Simulation summary

| Compound | experiment | Theory | Cell volume per atom [Å3/atom] |
|---|---|---|---|
| wurtzite ZnS | volume 19.81 Å³/atom (diffraction) | PBE | 20.2 |